Simulation summary

compound  symmetry  functional  result  experimental value
KPdPaTe3  Cmcm  r²SCAN+rVV10  electron mass (along a) 5.9 m_e  -
trigonal cesium nonachlorodibismuthate  P-3m1  r²SCAN+rVV10  electron mass (in the ab plane) 0.54 m_e; electron mass (along c) 1.1 m_e  -
trigonal VSnLiCl6  P-31c  r²SCAN+U  electron mass (in the ab plane) 22 m_e  -
C16H12N4O2S  P-1  r²SCAN+rVV10  electron mass (at 15° from [01−1]) 2.2 m_e; electron mass (at 10° from [011]) 2.7 m_e  -
orthorhombic Mg3PN  Pnma  r2SCAN  electron mass (along a) 0.27 m_e; electron mass (along c) 0.30 m_e; electron mass (along b) 0.64 m_e  -
rhombohedral Ce2SiCl2  R-3m  r²SCAN+rVV10  electron mass (in the ab plane) 0.37 m_e; electron mass (along c) 2.7 m_e  -
monoclinic NpGaCs2Br6  C2/m  r²SCAN+rVV10  electron mass (at 5° from the normal to the bc plane) 37 m_e; electron mass (at 5° from c) 47 m_e; electron mass (along b) 47 m_e  -
orthorhombic SnZnMgO4  Imma  r2SCAN  electron mass (along c) 0.28 m_e; electron mass (along a) 0.29 m_e; electron mass (along b) 0.29 m_e  -
trigonal Cr2NaCs3Cl9  P-3m1  r²SCAN+U+rVV10  electron mass (in the ab plane) 0.68 m_e; electron mass (along c) 1.1 m_e  -
monoclinic EuCm3(PO4)4  Cm  r2SCAN  electron mass (along b) 38 m_e  -
monoclinic La4N2Se2S  C2/m  r2SCAN  electron mass (along b) 0.45 m_e; electron mass (at 3° from c) 1.3 m_e; electron mass (at 3° from the normal to the bc plane) 14 m_e  -
tetragonal GaCd2AgSe4  I-42m  r²SCAN+rVV10  electron mass (in the ab plane) 0.11 m_e; electron mass (along c) 0.10 m_e  -
triclinic C24H26N4Ni2O16  P-1  r²SCAN+rVV10  electron mass (at 3° from b) 8.2 m_e; electron mass (at 15° from [10−1]) 30 m_e; electron mass (at 24° from [111]) 39 m_e  -
monoclinic cesium tetrabromocadmate  P21/c  r²SCAN+rVV10  electron mass (along b) 0.43 m_e; electron mass (at 2° from the normal to the bc plane) 0.46 m_e; electron mass (at 2° from c) 0.47 m_e  -
trigonal MgSmNaCl6  P-31c  r²SCAN+rVV10  electron mass (in the ab plane) 1.6 m_e; electron mass (along c) 13 m_e  -
wurtzite indium arsenide  -  r²SCAN+rVV10  electron mass (in the ab plane) 0.022 m_e; electron mass (along c) 0.026 m_e  InAs (F-43m): electron mass = 0.026 m_e; InAs (phase not stated): electron mass = 0.023 m_e (78 K, extrapolated to zero magnetic field from 10-60 kG, cyclotron resonance)
monoclinic C17H17O5P  P21  r²SCAN+rVV10  electron mass (at 5° from c) 22 m_e  -
LiP4N7  Pmn21  r2SCAN  electron mass (along c) 0.65 m_e; electron mass (along a) 3.4 m_e; electron mass (along b) 4.3 m_e  -
KFeTi2O6  C2/c  r²SCAN+U  electron mass (along b) 3.1 m_e; electron mass (at 6° from [10−1]) 4.2 m_e; electron mass (at 21° from the normal to the ab plane) 16 m_e  -
trigonal Ta4Ca5O15  P-3m1  r2SCAN  electron mass (in the ab plane) 0.93 m_e; electron mass (along c) 6.4 m_e  -
monoclinic copper(II) bromide  C2/m  r²SCAN+rVV10  electron mass (along b) 0.71 m_e; electron mass (along a) 1.2 m_e; electron mass (normal to the ab plane) 30 m_e  -
triclinic calcium pyrosulfate  P-1  r2SCAN  electron mass (at 12° from [110]) 0.54 m_e; electron mass (at 16° from the normal to the ab plane) 0.75 m_e; electron mass (at 21° from a) 0.80 m_e  -
triclinic C15H12Ag2N4O6S  P-1  r²SCAN+rVV10  electron mass (at 7° from a) 2.9 m_e; electron mass (at 7° from the normal to the ab plane) 16 m_e; electron mass (at 7° from b) 47 m_e  -
monoclinic Ga4BaO7  C2/c  r2SCAN  electron mass (at 29° from [101]) 0.37 m_e; electron mass (across that direction) 0.39 m_e  -
triclinic YBaF6  P-1  r2SCAN  electron mass (along b) 29 m_e  -
monoclinic Ti2NpK3Te6  C2/m  r²SCAN+rVV10  electron mass (along b) 0.41 m_e; electron mass (at 5° from a) 0.60 m_e; electron mass (at 5° from the normal to the ab plane) 2.7 m_e  -
monoclinic FeCuI2Cl2  C2  r²SCAN+U+rVV10  electron mass (along b) 5.4 m_e; electron mass (at 13° from the normal to the ab plane) 8.1 m_e; electron mass (at 13° from a) 16 m_e  -
monoclinic HfIn3F7  Cm  r2SCAN  electron mass (along b) 0.54 m_e; electron mass (at 6° from a) 1.0 m_e; electron mass (at 6° from the normal to the ab plane) 2.6 m_e  -
trigonal Ru2SrO6  P-31m  r2SCAN  electron mass (in the ab plane) 12 m_e; electron mass (along c) 2.8 m_e  -
tetragonal CdAg2SiTe4  I-42m  r²SCAN+rVV10  electron mass (in the ab plane) 0.10 m_e; electron mass (along c) 0.12 m_e  -
orthorhombic CuLuPbSe3  Cmcm  r2SCAN  electron mass (along a) 0.41 m_e; electron mass (along b) 0.49 m_e; electron mass (along c) 0.71 m_e  -
rhombohedral NiCa3Cl8  R-3m  r²SCAN+U+rVV10  electron mass (in the ab plane) 6.1 m_e; electron mass (along c) 7.0 m_e  -